Calculated properties

Formula & Space group & experimental value & Functional & Average volume per atom [A^3/atom] \\
\hline
Zr3TiN4 & Pm-3m & - & r2SCAN meta-GGA & 11.5 \\
Sr$_5$Mg$_4$Zn & P4/mmm, no. 123 & - & r2SCAN meta-GGA & 35.3 \\
Mn$_2$Rh$_3$Pt$_4$ & C2/m, no. 12 & - & r2SCAN meta-GGA & 14.5 \\
ScZr$_4$As$_5$ & Immm, no. 71 & - & r2SCAN meta-GGA & 20.3 \\
BaCuCo$_2$F$_8$ & P$\bar{1}$, no. 2 & - & r2SCAN+U & 14.5 \\
ScMn2Pd9 & P4/mmm & - & r2SCAN meta-GGA & 15.1 \\
BaPuO$_2$(TeO$_3$)$_2$ & C2/m, no. 12 & - & r2SCAN+rVV10 & 16.7 \\
K$_2$Ce(NO$_3$)$_6$ & P2$_1$/c, no. 14 & volume 12.98 Å³/atom (293 K, diffraction) & r2SCAN meta-GGA & 13.1 \\
RbCu2VS4 & Ama2 & volume 22.71 Å³/atom (293 K, diffraction) & r2SCAN meta-GGA & 22.9 \\
RbNpS$_2$ & P6$_3$/mmc, no. 194 & - & r2SCAN+rVV10 & 28.6 \\
MgMnGe$_2$O$_6$ & C2/c, no. 15 & - & r2SCAN+U & 11.4 \\
Rh5Ir6Zn & Immm & - & r2SCAN meta-GGA & 13.9 \\
Rb$_3$La$_2$DySe$_6$ & C2/m, no. 12 & - & r2SCAN+rVV10 & 32.4 \\
La$_{10}$Y$_9$S$_{27}$ & C2/m, no. 12 & - & r2SCAN meta-GGA & 24.0 \\
TiRh$_4$Pt$_4$ & Cm, no. 8 & - & r2SCAN meta-GGA & 14.5 \\
HfNiP$_2$ & P4/nmm, no. 129 & - & r2SCAN meta-GGA & 14.1 \\